DFT results

Calculations on zinc blende boron phosphide (F4̄3m) (shear strain of +1.12% between the [110] and [001] directions) with optB88-vdW yield a computed band-gap energy of 1.42 eV. In experiments on unstrained BP (zincblende, F-43m), the band gap is 2.1 eV (300 K). Calculations on zinc blende ZnS (F4̄3m) (-1% strain applied along the [111] axis) with HSE06@PBE yield a computed band-gap energy of 3.37 eV. Measurements on unstrained ZnS (zincblende, F-43m) find a band gap of 3.54 eV (300 K, direct). With HSE06@PBE, we obtain for rock salt sodium fluoride a computed band-gap energy of 8.51 eV. When it is measured, the band gap is 11.0 eV. Calculations on NiH (Fm-3m) with DFT-r2SCAN yield a computed band-gap energy of 0.00 eV. With DFT-PBEsol, we obtain for MoHfCO (P3m1) a computed band-gap energy of 0.00 eV. Calculations on GeSSe (P3m1) (uniaxial [0001] strain of -1.5%, laterally clamped) with PBE+D3(BJ) yield a computed band-gap energy of 0.00 eV. Calculations on CdMgS₂ (P4̄m2) (+1% (001) biaxial strain) with HSE06@PBE yield a computed band-gap energy of 3.11 eV. Calculations on B2 ScRu (Pm-3m) (+1% biaxial strain in the (001) plane, other dimensions held) with PBEsol+SOC yield a computed band-gap energy of 0.00 eV. Calculations on bcc vanadium (at a pressure of 4 GPa) with DFT-r2SCAN yield a computed band-gap energy of 0.00 eV. When V (Im-3m) at ambient pressure is measured, the band gap is 0 eV (a metal, no gap). Calculations on wurtzite silicon carbide with HSE06@PBE yield a computed band-gap energy of 3.21 eV. In the lab, it shows a band gap of 3.3 eV (2H, indirect). With DFT (LDA), we obtain for niobium carbide (NbC) (P6̄m2) (constrained to the NbN lattice) a computed band-gap energy of 0.00 eV. When unstrained NbC (phase not stated) is measured, the band gap is 0 eV (a metal, no gap). With MS2, we obtain for In₃AlN₄ (P4̄3m) a computed band-gap energy of 0.52 eV. With PBE0, we obtain for zinc blende aluminum antimonide (+1.5% (001) biaxial strain) a computed band-gap energy of 2.21 eV. Experiment gives unstrained AlSb (F-43m) a band gap of 1.6 eV. With DFT-HSE06, we obtain for Zn₂STe (P4̄m2) a computed band-gap energy of 1.92 eV. Experiment gives ZnS0.5Te0.5 (alloy) a band gap of 2.36 eV. Calculations on AlMoWNi (F4̄3m) with DFT-PBE yield a computed band-gap energy of 0.00 eV. With DFT-HSE06, we obtain for GaBAs₂ (P4̄m2) a computed band-gap energy of 1.21 eV. With DFT-HSE06, we obtain for zinc blende boron arsenide (at a pressure of 2.5 GPa) a computed band-gap energy of 1.83 eV. Experiment gives BAs (zincblende, F-43m) at ambient pressure a band gap of 1.82 eV. Calculations on AlInN₂ (P3m1) with GLLB-SC yield a computed band-gap energy of 2.05 eV. As measured, Al0.5In0.5N (alloy, wurtzite, P63mc) has an optical gap of 2.56 eV (film, sputtered on sapphire, degenerate n-type 10^20-10^21 cm-3, Burstein-Moss shifted). With DFT-HSE06, we obtain for Al₂InAs₃ (P3m1) (constrained to the InAl₂Sb₃ lattice) a computed band-gap energy of 0.20 eV. Calculations on β-cristobalite silica (I4̄2d) (+1% (001) biaxial strain) with GW (G0W0@PBEsol) yield a computed band-gap energy of 8.95 eV. Experimentally, unstrained SiO2 (hexagonal, P3121) has a band gap of 8.9 eV (direct). With GW (G0W0@PBE), we obtain for Mg₂SrSb₂ (P3̄m1) (+2% (0001) biaxial strain) a computed band-gap energy of 1.34 eV. Calculations on iridium trifluoride (IrF₃) (R3̄c) with HSE06@PBE yield a computed band-gap energy of 2.99 eV. With GW (G0W0@LDA), we obtain for cubic strontium chloride (+3% equibiaxial strain in (001), other strain components zero) a computed band-gap energy of 7.41 eV. Measurements on unstrained SrCl2 (Fm-3m) find a band gap of 7.5 eV (Cl K and L2). Calculations on MoNbTa (I4mm) with DFT-PBEsol yield a computed band-gap energy of 0.00 eV. Calculations on K₃BrO (Pm3̄m) with HSE06@PBE yield a computed band-gap energy of 2.42 eV. With DFT-r2SCAN, we obtain for zinc blende aluminum arsenide (at a pressure of 8 GPa) a computed band-gap energy of 1.66 eV. As measured, AlAs (zincblende, F-43m) at ambient pressure has a band gap of 2.15 eV (300 K, indirect). Calculations on zinc blende indium phosphide (uniaxial [111] strain of +2.4%, laterally clamped) with DFT-PBE yield a computed band-gap energy of 0.26 eV. In the lab, unstrained InP (F-43m) shows a band gap of 1.29 eV (298 K). Calculations on YGaN2 (P3m1) (-3% biaxial strain in the (0001) plane, other dimensions held) with GLLB-SC yield a computed band-gap energy of 2.39 eV. With RPBE, we obtain for magnesium orthosilicate (Mg₂SiO₄) (Fd3̄m) a computed band-gap energy of 5.21 eV. As measured, Mg2SiO4 (forsterite, Pnma) has an optical gap of 7.5 eV (single crystal, onset of absorption, possibly excitonic, band gap may be higher, optical transmission). Calculations on layered RhLiO₂ (-0.8% strain applied along the [112̄0] axis) with DFT-PBEsol yield a computed band-gap energy of 1.34 eV. Calculations on rock salt strontium telluride with DFT-PBEsol yield a computed band-gap energy of 1.55 eV. In the lab, it shows a smallest direct gap of 3.6 eV (optical spectroscopy). Calculations on cubic sodium sulfide with PBE0@PBE yield a computed band-gap energy of 4.17 eV.